Simulation summary

Crystal  Symmetry  measured  Theory  Result
NaNpSn₂Cl₈  P1̄  -  r²SCAN+U  m(Np) 3.71 Bohr magnetons
GdCmV₂O₈  I4̄m2  -  r2SCAN  m(Gd) 6.88 Bohr magnetons; Cm magnetic moment -6.43 Bohr magnetons
Y₃Zr₃CuTe₂  P6̄2m  -  r2SCAN  m(Zr) 0.08 Bohr magnetons; m(Cu) 0.08 Bohr magnetons
CrPd₁₄Te  P4/mmm  -  r2SCAN  m(Cr) 3.38 Bohr magnetons
SrLaGe₂  Pmc2₁  -  r2SCAN  m(Sr) 0.06 Bohr magnetons; m(La) 0.16 Bohr magnetons
La₂Ni₉Zn  Cmmm  -  r2SCAN  m(La) -0.05 Bohr magnetons
HfMn2Si2  I4/mmm  -  r2SCAN  m(Hf) -0.11 Bohr magnetons; m(Mn) 2.26 Bohr magnetons; m(Si) -0.06 Bohr magnetons
RbK₂Gd(AsO₄)₂  P3̄m1  -  r2SCAN  m(Gd) 6.85 Bohr magnetons
Cs4PtH6  Im-3m  -  r²SCAN+rVV10  m(Cs) 0.03 Bohr magnetons; m(Pt) 0.03 Bohr magnetons
MnGe  P6₃/mmc  MnGe (B20 cubic, P213): ordered moment = 1.83 μB (for Mn, 10 K, neutron powder diffraction)  r2SCAN  m(Mn) 3.32 Bohr magnetons; m(Ge) -0.23 Bohr magnetons
Na4ZnMnO6  C2  -  r²SCAN+U  m(Zn) 0.20 Bohr magnetons; m(Mn) 2.56 Bohr magnetons
Sc₃CoRu₂Sn₃  P6̄2m  -  r2SCAN  m(Co) 0.96 Bohr magnetons
SrY₅  Amm2  -  r2SCAN  m(Sr) 0.19 Bohr magnetons
KPuMo₂O₈  P3̄m1  -  r²SCAN+U  m(Pu) 4.37 Bohr magnetons
MgCo6GaC2  Fm-3m  -  r2SCAN  m(Mg) -0.06 Bohr magnetons; m(Co) 0.99 Bohr magnetons; m(Ga) -0.04 Bohr magnetons; m(C) -0.03 Bohr magnetons
Rb₃CeF₆  P2₁/c  -  r²SCAN+U  m(Ce) 0.93 Bohr magnetons
BaZnAm₂S₅  I4/mcm  -  r2SCAN  m(Am) 5.88 Bohr magnetons
Sc₇Cu₂Se₂  Imm2  -  r2SCAN  m(Cu) 0.03 Bohr magnetons
FeNi₅Cu₂  I4/mmm  -  r2SCAN  m(Fe) 3.13 Bohr magnetons
TiNb3Fe8  R3m  -  r2SCAN  m(Ti) -0.96 Bohr magnetons
NaCrPuO₆  C2/c  -  r²SCAN+U  m(Pu) 2.40 Bohr magnetons
LiCuCrF₆  C2/c  -  r²SCAN+U  m(Cu) -0.78 Bohr magnetons; m(Cr) 2.35 Bohr magnetons
Cs₂CeAcS₄  P2/m  -  r²SCAN+rVV10  m(Ce) 1.00 Bohr magnetons
La4MgFe  Immm  -  r2SCAN  m(Fe) 2.28 Bohr magnetons